Computed values

Formula & Space group & Case & Method & Remark & Result & measured \\
\hline
rhombohedral Na$_{2}$ZrSO$_{6}$ & R$\bar{3}$ & - & HSE06 & - & theoretical smallest direct gap 4.849 eV & - \\
Sr2B2O5 & Immm & - & HSE06 & - & theoretical band gap 4.9 eV & - \\
tetragonal RbNa$_{2}$MnO$_{4}$ & I$\bar{4}$ & in the RbNa$_{2}$ReO$_{4}$ lattice & PBEsol & - & magnetic moment 0.2 μB/atom & - \\
orthorhombic CsUCuSe$_{3}$ & Cmcm & - & LDA & - & volume 27 Å³/atom & volume = 29.22 Å³/atom (153 K, diffraction) \\
tetragonal CrSn$_{3}$ & I4/mmm & - & r²SCAN+rVV10 & - & density of states within about 0.2 eV of the Fermi level 0.462 states/eV per atom; spin polarisation near the Fermi level 12.33 %; largest spin moment on one atom 4.324 μB & - \\
orthorhombic WNi$_{3}$ & Pmmn & - & LDA & - & density of states within about 0.4 eV of the Fermi level 0.686 states/eV per atom & - \\
trigonal HgZn$_{3}$S$_{4}$ & P3m1 & under biaxial strain of -1% in the (0001) plane & GLLB-SC & - & theoretical smallest direct gap 1.833 eV & - \\
orthorhombic Cs$_{6}$O$_{2}$ClBr & Cmmm & in the Rb$_{6}$O$_{2}$ClBr lattice & HSE06 & - & theoretical band gap 2.0 eV & - \\
hexagonal TaTe$_{2}$ & P6$_{3}$/mmc & - & rev-vdW-DF2 & - & density of states within about 0.4 eV of the Fermi level 0.615 states/eV per atom & - \\
monoclinic Al$_{2}$Cr$_{2}$C$_{3}$ & C2/m & - & r2SCAN & - & formation energy 0.2 eV/atom & - \\
V2OH2F2 & C2/c & - & HSE06 & doubtful & hole mass (harmonic mean over directions) 4.361 m_e & - \\
hexagonal MoGe$_{2}$ & P6$_{2}$22 & under biaxial strain of -0.75% in the (0001) plane & r²SCAN+D3(BJ)-ATM & - & energy relative to the unstrained cell 1.751 meV/atom; mean in-plane stress, positive in tension -2.561 GPa & - \\
tetragonal Ba$_{2}$RuZnN & P4/mmm & - & r2SCAN & - & density of states within about 0.2 eV of the Fermi level 0.522 states/eV per atom; shear modulus (Hill average) 29.60 GPa; Young's modulus (Hill average) 76.17 GPa; elastic constant C11 97.90 GPa; elastic constant C12 13.82 GPa; elastic constant C13 26.36 GPa & - \\
trigonal Co$_{3}$NiAl$_{4}$ & P3m1 & - & LDA & - & density of states within about 0.2 eV of the Fermi level 0.948 states/eV per atom; spin polarisation near the Fermi level -39.61 %; largest spin moment on one atom 1.290 μB & - \\
Ni2Cu3Ag3Al2 & Pm & - & r²SCAN+rVV10 & - & magnetic moment 0.1 μB/atom & - \\
tetragonal CeLaCd$_{3}$Pb$_{3}$ & P$\bar{4}$m2 & under biaxial strain of +1.2% in the (100) plane & r2SCAN & - & theoretical band gap 0.0 eV & - \\